| Formula | Symmetry | Case | Functional | Remark | Effective mass of electrons [m_0] | lab value |
|---|---|---|---|---|---|---|
| K4Cl3Br | Pmmm | +2.4% biaxial strain in the (010) plane | DFT (PBE) | - | 0.37 | - |
| Ge2SSe | - | nanosheet, +1.2% biaxial strain in its plane | DFT-LDA | doubtful | 0.20 | - |
| In2Ga2S3Se | P3m1 | - | PBE+D3(BJ) | - | 0.14 | - |
| γ-CuI | F-43m | -2.25% biaxial strain in the (111) plane | r2SCAN meta-GGA | - | 0.18 | unstrained CuI (F-43m): electron mass = 0.3 m_e (quoted handbook value) |
| Sn4GeSiO8 | P3m1 | - | DFT (PBEsol) | doubtful | 0.87 | - |
| HfWO5 | I4mm | - | DFT (PBEsol) | - | 0.43 | - |
| MnSnO4 | Cmmm | - | revPBE | doubtful: the gap is so narrow that the bands may be inverted | 0.36 | - |
| HfZrO4 | P2_1 | +1.6% biaxial strain in the (100) plane | revPBE | - | 1.37 | - |